Calculations on orthorhombic ordered Ge₀.₅Si₀.₅O₂ (#20) with SCAN (remark: doubtful: it includes the strain energy of another functional's geometry) yield a formation energy per atom of -2.38 eV/atom.
With r2SCAN+D3(BJ), we obtain for In2Al2S5O (C2) a formation energy per atom of -1.21 eV/atom.
Calculations on InGaAl2N4 (P3m1) with PBEsol yield a lattice parameter a of 3.226 angstrom, a c of 10.55 angstrom, a mass density of 5.144 g/cm^3, a nearest-neighbor distance averaged over all atoms of 1.932 angstrom and a shortest nearest-neighbor distance of 1.871 angstrom.
Calculations on monoclinic SnGeSb₄Te₈ (#10) with r2SCAN (remark: doubtful: the cells may differ in a second way, such as a distortion that only some of them made, so their differences needn't come from the stated change) yield an E_mix (ref. GeSb₂Te₄ and SnSb₂Te₄, both R-3m) of 2.509 meV atom⁻¹.
With PBEsol, we obtain for TiGeSb (P4/nmm) a volume of 18.3 Å3/atom. In the lab, it shows a volume of 18.76 Å³/atom (295 K, diffraction).
Calculations on a (010)-oriented orthorhombic Nb₃CN₂ surface (#71) (slab thickness = 8.8 Å) with PBE yield an average DOS within approximately ±0.2 eV of the Fermi level of 0.468 states/eV per atom.
Calculations on the Ga_Si defect (5-fold site) in orthorhombic CeIr₂Si₂ (#67) (1 out of 12) with LDA (remark: doubtful) yield a net magnetic moment of the simulation cell (spin only) of 0.899 μB.
With PBE, we obtain for cubic TiFeCo₂ (#225) (remark: doubtful) an average DOS within approximately ±0.4 eV of the Fermi level of 0.887 states/eV per atom and a spin polarization near the Fermi level of -15.31 %.
With r2SCAN, we obtain for tetragonal SrEuSi₄ (#119) a net spin moment of 1.15 μ_B/atom.
With PET-OMat-S (machine-learned potential), we obtain for a (100)-oriented orthorhombic HfZrTi₂N₂ surface (#65) (slab thickness = 7.0 Å) a surface energy of 1.86 J m-2.
Calculations on the O_C defect (next to 6 Nb) in rhombohedral ZrNb₃C₄ (#166) (1 out of 16) with PBE yield an average DOS within approximately ±0.4 eV of the Fermi level of 0.298 states/eV per atom.
With r2SCAN+D3(BJ), we obtain for the neutral V_O defect (next to 1 Al) in trigonal CdAl₂SnO₆ (#164) (supercell size: 30 atoms) a mean radial displacement of the defect's first coordination shell (positive outward) of 0.635 angstrom and a maximum change in position of a host atom of 0.689 angstrom.